compound & symmetry & system & method & remark & result & expt. \\
\hline
C$_{8}$H$_{2}$Cl$_{4}$O$_{4}$ & C2/m, #12 & at 1.5 GPa & DD-r²SCANH & - & theoretical minimum direct band gap 5.967 eV & - \\
C10H12N2 & Cc & at 1 GPa & evGW@r²SCAN & - & theoretical minimum direct band gap 5.648 eV & - \\
CuAg$_{5}$As$_{2}$S$_{8}$ & C2, #5 & at 1.5 GPa & HSE06 & - & theoretical minimum direct band gap 1.663 eV & - \\
C$_{6}$H$_{8}$As$_{2}$ & P2$_{1}$/c, #14 & - & HISS+SOC & - & theoretical minimum direct band gap 2.019 eV; hole effective mass (harmonic mean over directions) 0.487 m₀ & - \\
C2H6N10O2 & P-1 & - & LDA & - & theoretical minimum direct band gap 3.420 eV & - \\
C$_{16}$H$_{30}$Si$_{2}$ & P-1, #2 & at 1 GPa & sX-LDA & - & theoretical minimum direct band gap 4.450 eV; hole effective mass (harmonic mean over directions) 3.001 m₀ & - \\
CH4N2Se & Pmc21 & - & B3PW91 & - & theoretical minimum direct band gap 4.414 eV & - \\
beta-copper gallium oxide & - & -1.6% uniaxial strain along [001] & GGA-PBEsol & - & theoretical minimum direct band gap 0.159 eV & unstrained CuGaO2 (Pna21): band gap = 1.47 eV (powder, diffuse reflectance absorption edge) \\
Mg$_{2}$CdGeS$_{4}$ & Cm, #8 & +2% biaxial strain in the (001) plane & rev-vdW-DF2 & doubtful: the gap is so narrow that the bands may be crossed or inverted & theoretical minimum direct band gap 0.971 eV & - \\
Sr$_{2}$CaNAs & P4/mmm, #123 & - & B1WC & - & theoretical minimum direct band gap 1.031 eV & - \\
kyanite (Al$_{2}$SiO$_{5}$) & P-1, #2 & +3% uniaxial strain along [010], other dimensions held & evGW0@r²SCAN & - & theoretical minimum direct band gap 8.841 eV & unstrained Al2SiO5 (kyanite, P-1): band gap = 9.4 eV (300 K, normal-incidence specular reflectance) \\
RaPtCl$_{6}$ & R-3m, #166 & +1.5% biaxial strain in the (0001) plane & MN12-SX & - & theoretical minimum direct band gap 3.354 eV; median optical transition energy 9.416 eV & - \\